Y3As2Bi (#164) (biaxially strained by +0.8% in the (0001) plane) was studied in PBEsol, where its calculated band gap equals 0.00 eV.

Within GW (G0W0 from HSE06), RbNaZn2As2 (P-3m1) (on the lattice of RbNaZn2P2) is found to have a calculated band gap of 1.49 eV.

Within HLE17, ordered Mg0.5Zn0.5Se (#156) (-1% [0001] uniaxial strain) is found to have a calculated band gap of 2.63 eV.

Within PBEsol, ZrTaAs2 (P-6m2) is found to have a calculated band gap of 0.00 eV.

MgZn4O5 (R-3m) was studied in GW (G0W0 from r2SCAN), where its calculated band gap equals 3.33 eV. In the lab, Mg0.2Zn0.8O (wurtzite, P63mc) shows a band gap of 3.58 eV (film, 300 K, UV-Vis transmittance and reflectance).

Within GW (G0W0 from r2SCAN), yttrium silver zirconium sulfide (YAgZrS4) (#74) is found to have a calculated band gap of 1.52 eV.

Within r2SCAN+rVV10, BaMnSO (#11) (+2% equibiaxial strain in (010), other strain components zero) is found to have a calculated band gap of 1.97 eV.

IrCu7 intermetallic (#123) was studied in HSE12, where its calculated band gap equals 0.00 eV.

MgYAu2Cd2 intermetallic (#164) (biaxially strained by +1.5% in the (0001) plane) was studied in PBEsol, where its calculated band gap equals 0.00 eV.

ZnHfN2 (P3m1) (+1.5% uniaxial strain along [0001]) was studied in r²SCAN, where its calculated band gap equals 2.63 eV.

Within HSE06, strontium tin telluride (SrSn5Te6) (#12) is found to have a calculated band gap of 0.71 eV.

Within PBEsol+SOC, ordered Hf0.5Zr0.5Pd (#47) is found to have a calculated band gap of 0.00 eV.